{"formula": "α-Al2O3", "sg": "R-3c, #167", "xc": "vdW-DF3-opt2", "isotropic shear modulus [GPa]": 154, "isotropic Young's modulus [GPa]": 382, "isotropic Poisson's ratio": 0.236, "elastic constant C11 [GPa]": 468, "elastic constant C12 [GPa]": 153, "elastic constant C13 [GPa]": 115, "measured": "shear modulus 145 GPa (ceramic, 99.8% alumina, sintered, not fully dense, sonic method), Young's modulus 380 GPa (corundum, synthetic), Poisson's ratio 0.26 (hexagonal, ceramic), C11 496 GPa (α, single crystal), C12 163.6 GPa (α), C13 116 GPa (corundum, 298 K)"}
{"formula": "smithsonite (ZnCO3)", "sg": "R-3c", "xc": "r²SCAN", "isotropic shear modulus [GPa]": 58.0, "isotropic Young's modulus [GPa]": 152, "isotropic Poisson's ratio": 0.313, "elastic constant C11 [GPa]": 267, "elastic constant C12 [GPa]": 119, "elastic constant C13 [GPa]": 83.6}
{"formula": "ReB4", "sg": "P6_3/mmc, #194", "xc": "r2SCAN0", "isotropic shear modulus [GPa]": 271, "isotropic Young's modulus [GPa]": 643, "isotropic Poisson's ratio": 0.187, "elastic constant C11 [GPa]": 657, "elastic constant C12 [GPa]": 127, "elastic constant C13 [GPa]": 117}
{"formula": "rock-salt HfC", "sg": "Fm-3m, #225", "xc": "GGA-PBE", "isotropic shear modulus [GPa]": 182, "isotropic Young's modulus [GPa]": 433, "isotropic Poisson's ratio": 0.192, "elastic constant C11 [GPa]": 499, "elastic constant C12 [GPa]": 102, "elastic constant C13 [GPa]": 102, "measured": "shear modulus 195 GPa (B1 NaCl, 298 K), Young's modulus 428 GPa (nanoindentation), Poisson's ratio 0.18 (cubic), C11 500 GPa, C12 114 GPa (B1 NaCl, 298 K)"}
{"formula": "Mn3Al2Si3O12", "sg": "Ia-3d, #230", "xc": "DFT-LDA", "isotropic shear modulus [GPa]": 88.0, "isotropic Young's modulus [GPa]": 227, "isotropic Poisson's ratio": 0.292, "elastic constant C11 [GPa]": 307, "elastic constant C12 [GPa]": 120, "elastic constant C13 [GPa]": 120, "measured": "shear modulus 96.3 GPa (spessartite, garnet, single crystal, 298 K, 95 mol% spessartite), Poisson's ratio 0.274 (garnet, single crystal, 298 K, Hill average of single-crystal constants, resonance), C11 310 GPa (295 K, Brillouin scattering), C12 113.5 GPa (spessartite, garnet, single crystal, 298 K, 95 mol% spessartite)"}
{"formula": "orthorhombic SmAlO3", "xc": "revPBE", "isotropic shear modulus [GPa]": 105, "isotropic Young's modulus [GPa]": 262, "isotropic Poisson's ratio": 0.244, "elastic constant C11 [GPa]": 257, "elastic constant C12 [GPa]": 105, "elastic constant C13 [GPa]": 98.5, "measured": "shear modulus 123 GPa (perovskite, isotropic aggregate value)"}
{"formula": "infinite-layer LaNiO2", "xc": "GGA-PBE", "isotropic shear modulus [GPa]": 62.2, "isotropic Young's modulus [GPa]": 164, "isotropic Poisson's ratio": 0.314, "elastic constant C11 [GPa]": 283, "elastic constant C12 [GPa]": 129, "elastic constant C13 [GPa]": 68.7}
{"formula": "antiferroelectric orthorhombic PbHfO3", "xc": "r2SCAN0", "isotropic shear modulus [GPa]": 83.0, "isotropic Young's modulus [GPa]": 208, "isotropic Poisson's ratio": 0.250, "elastic constant C11 [GPa]": 205, "elastic constant C12 [GPa]": 86.9, "elastic constant C13 [GPa]": 65.4}
{"formula": "Ba", "sg": "Im-3m", "xc": "LAK", "isotropic shear modulus [GPa]": 5.39, "isotropic Young's modulus [GPa]": 13.6, "isotropic Poisson's ratio": 0.258, "elastic constant C11 [GPa]": 13.0, "elastic constant C12 [GPa]": 7.6, "elastic constant C13 [GPa]": 7.6, "measured": "shear modulus 4.9 GPa (bcc), Young's modulus 13 GPa (bcc), Poisson's ratio 0.28 (bcc), C11 12.6 GPa (single crystal), C12 8 GPa (single crystal)"}
{"formula": "PbAlO(BO3)", "sg": "Pnma, #62", "xc": "HSEsol", "isotropic shear modulus [GPa]": 54.8, "isotropic Young's modulus [GPa]": 136, "isotropic Poisson's ratio": 0.245, "elastic constant C11 [GPa]": 89.4, "elastic constant C12 [GPa]": 39.5, "elastic constant C13 [GPa]": 86.5}
{"formula": "cubic BAs", "xc": "vdW-DF3-opt2", "isotropic shear modulus [GPa]": 126, "isotropic Young's modulus [GPa]": 289, "isotropic Poisson's ratio": 0.142, "elastic constant C11 [GPa]": 270, "elastic constant C12 [GPa]": 66.7, "elastic constant C13 [GPa]": 66.7, "measured": "shear modulus 128 GPa (cubic), Young's modulus 388 GPa (cubic, single crystal), Poisson's ratio 0.22 (cubic), C11 285 GPa (zinc blende, single crystal, surface acoustic waves and picosecond ultrasonics), C12 79.5 GPa (cubic, single crystal, 298 K)"}
{"formula": "Li2GeO3", "sg": "Cmc2_1, #36", "xc": "MS2", "isotropic shear modulus [GPa]": 43.8, "isotropic Young's modulus [GPa]": 111, "isotropic Poisson's ratio": 0.262, "elastic constant C11 [GPa]": 136, "elastic constant C12 [GPa]": 49.8, "elastic constant C13 [GPa]": 51.2}
{"formula": "villiaumite (NaF)", "xc": "RPBE", "isotropic shear modulus [GPa]": 25.6, "isotropic Young's modulus [GPa]": 62.6, "isotropic Poisson's ratio": 0.223, "elastic constant C11 [GPa]": 71.6, "elastic constant C12 [GPa]": 20.6, "elastic constant C13 [GPa]": 20.6, "measured": "shear modulus 31.4 GPa (298 K, ultrasonic pulse superposition), Young's modulus 76 GPa, Poisson's ratio 0.236 (isotropic average of measured elastic constants), C11 97 GPa, C12 22.9 GPa (4.2 K)"}
{"formula": "hexagonal close-packed Re", "xc": "r2SCAN+D3", "isotropic shear modulus [GPa]": 185, "isotropic Young's modulus [GPa]": 481, "isotropic Poisson's ratio": 0.300, "elastic constant C11 [GPa]": 669, "elastic constant C12 [GPa]": 304, "elastic constant C13 [GPa]": 233, "measured": "shear modulus 179 GPa (polycrystal, 293 K), Young's modulus 461.1 GPa (single crystal, Hill average of measured single-crystal constants), Poisson's ratio 0.26 (hexagonal, polycrystal, derived from measured elastic moduli), C11 617.73 GPa (hcp, single crystal, 298 K, adiabatic), C12 270 GPa (single crystal, 298 K), C13 195.9 GPa (hexagonal, single crystal, 293 K, ultrasonic)"}
{"formula": "Mo2N", "sg": "I4_1/amd, #141", "xc": "r²SCAN", "isotropic shear modulus [GPa]": 94.5, "isotropic Young's modulus [GPa]": 258, "isotropic Poisson's ratio": 0.365, "elastic constant C11 [GPa]": 565, "elastic constant C12 [GPa]": 161, "elastic constant C13 [GPa]": 252, "measured": "Mo2N (fcc, Fm-3m): Young's modulus 401 GPa (film, nanoindentation)"}
{"formula": "eulytite (Bi4Si3O12)", "xc": "optB86b-vdW", "isotropic shear modulus [GPa]": 53.1, "isotropic Young's modulus [GPa]": 126, "isotropic Poisson's ratio": 0.190, "elastic constant C11 [GPa]": 146, "elastic constant C12 [GPa]": 29.0, "elastic constant C13 [GPa]": 29.0}